Within r2SCAN, Ni2Rh2Ga3Sn2 (P4/nmm) is found to have an energy of formation of -0.3 eV per atom.
Within r2SCAN, Sc₃Hf₉AsTe₂₃ (P31m) is found to have a density of 6.97 g/cm³, an energy above competing phases of 41 meV/atom, a cohesive energy of 4.46 eV/atom and a states at Fermi level of 0.27 per eV per atom.
Measurements on BaHfN2 (P4/nmm) find a smallest direct gap of 2.18 eV (298 K, diffuse reflectance) and a band gap of 2.17 eV (polycrystal, optical absorption edge). BaHfN₂ (P4/nmm) was studied in HSE06, where its theoretical least direct gap equals 2.28 eV and its theoretical band gap with spin-orbit coupling equals 2.18 eV.
Within r2SCAN+rVV10, SrLaInSeS₃ (Pmc2₁) is found to have a net moment of 0.0 μB per atom.
KNaSn₂O₂F₆ (Pnma) was studied in HSE06, where its net moment equals 0.0 μB per atom.
Within the study of doping limits (r2SCAN, against HSE06's band edges), ordered Ge₀.₁₂₅Si₀.₈₇₅C (P6₃mc) is found to have a p-type doping limit above the valence-band top of -0.50 eV and a n-type doping limit below the conduction-band bottom of -0.88 eV.
Na₂W₂O₇ (Cmc2₁) was studied in DD-r2SCANH with spin-orbit coupling, where its excess of the least direct gap over the band gap by DD-r2SCANH equals 0.27 eV.
LiCaYMgS₄ (P2/m) was studied in a fit to the RPA's screening (on r2SCAN's bands), where its inverse range of the screening equals 1.28 Å⁻¹.